Simulation summary

DFT-PBEsol run on NbRuSr2O6 (P4/mbm, no. 127) finished: average volume per atom = 12.4 Å³/atom
DFT-PBEsol run on ordered BaS0.5Te0.5 (R-3m, no. 166), -1.5% biaxial strain parallel to (0001) (remark: without LO-TO splitting) finished: highest optical phonon frequency at Γ = 176 cm⁻¹
DFT-PBEsol run on In3Bi (Fm-3m), on the lattice of Li3Bi finished: lowest q = 0 optical phonon frequency ν_opt (minus sign if imaginary) = 147.2 cm⁻¹
DFT-PBE run on CuAu-ordered GaP0.5As0.5, uniaxial strain ∥ [001]: +1%, transverse dimensions constant finished: E(ε) − E(0) = 0.733 meV atom⁻¹, uniaxial stress (tension positive) = 1.108 GPa
MACE-MPA-0+D3(BJ) (machine-learned potential) run on ordered Mo0.5W0.5S2 (C2/m, no. 12), -0.5% biaxial strain parallel to (100) finished: average volume per atom = 17.8 Å³/atom
DFT-PBE run on Co2PtPd (Cmmm), spins alternating (001) planes finished: magnetization M = 0.00 μB/atom
PBE+U run on Ni2CaAs2O8 (R-3, no. 148) finished: cell length a = 4.986 angstrom, lattice constant c = 21.72 angstrom
PBE+U run on VCu3I6O18 (P-1, no. 2) finished: magnetization M = 0.07 μB/atom
PET-OMat-S (machine-learned potential) run on Ti2ScKO6 (P4/mmm, no. 123) finished: bulk modulus B = 174 GPa
SevenNet-0 (machine-learned potential) run on MnFePtNi9 (P4mm) (remark: without LO-TO splitting) finished: highest optical phonon frequency at Γ = 272 cm⁻¹
DFT-PBEsol run on ordered Mg0.25Zn0.75O (P3m1, no. 156), at 6 GPa finished: mh* (harmonic average over directions) = 0.713 mₑ
DFT-PBE run on CoP3 (Im-3), +0.75% biaxial strain in the (111) plane finished: cell length a = 7.749 angstrom, mass density = 4.336 g cm⁻³, mean nearest-neighbor separation = 2.228 angstrom, shortest Co–X distance (X in the first shell) = 2.224 angstrom, distance from Co to its farthest first-shell neighbor = 2.235 angstrom, strain along the (111) plane normal = -0.361 % [measured: unstrained CoP3 (Im-3): a = 7.707 Å; unstrained CoP3 (skutterudite, Im-3): density 4.41 g/cm³ (298 K, X-ray density)]
DFT-PBEsol run on WMoN2 (P-3m1), +0.5% uniaxial strain along [0001] finished: average volume per atom = 9.9 Å³/atom
GFN1-xTB (tight binding) run on RuCoNi2Si8 (Cmmm) finished: average volume per atom = 14.8 Å³/atom
DFT-PBE run on Al3NiRu2 (Pmmm, no. 47), +1.5% [100] uniaxial strain finished: distance from Ru to its farthest first-shell neighbor = 3.079 angstrom, avg. transverse strain εT = -0.415 %
DFT-PBEsol run on AgCu2In (F-43m) finished: electronic DOS in a window of about ±0.2 eV centered on the Fermi energy = 0.267 states/eV per atom, average vF = 12.83 10⁵ m/s
LAK run on SnAg (P6_3/mmc, no. 194) finished: electronic DOS in a window of about ±0.2 eV centered on the Fermi energy = 0.400 states/eV per atom
PET-OMat-S (machine-learned potential) run on Ge3SiC (R3m) finished: average volume per atom = 18.3 Å³/atom
DFT-PBE run on NbScSi2 (Pmn2_1, no. 31) finished: average volume per atom = 16.6 Å³/atom
PET-OMat-S (machine-learned potential) run on ordered Cs0.5Na0.5Au (P4/mmm, no. 123) (remark: without LO-TO splitting) finished: highest optical phonon frequency at Γ = 142 cm⁻¹
DFT-r2SCAN run on ordered ZnS0.5Se0.5 (P3m1, no. 156), -1.5% [11-20] uniaxial strain finished: cell length a = 3.907 angstrom, lattice constant c = 25.66 angstrom, mass density = 4.785 g cm⁻³, mean nearest-neighbor separation = 2.362 angstrom, shortest Zn–X distance (X in the first shell) = 2.326 angstrom, distance from Zn to its farthest first-shell neighbor = 2.459 angstrom
GLLB-SC run on SnTiCa2O6 (P4/mmm, no. 123), at 9 GPa (remark: doubtful) finished: mh* (harmonic average over directions) = 1.042 mₑ
DFT (LDA) run on sodium hexafluoroindate (Fm-3m, no. 225) (remark: doubtful) finished: mh* (harmonic average over directions) = 2.639 mₑ
DFT-PBEsol run on Ge3Si (P-4m2) (remark: without LO-TO splitting) finished: highest optical phonon frequency at Γ = 395 cm⁻¹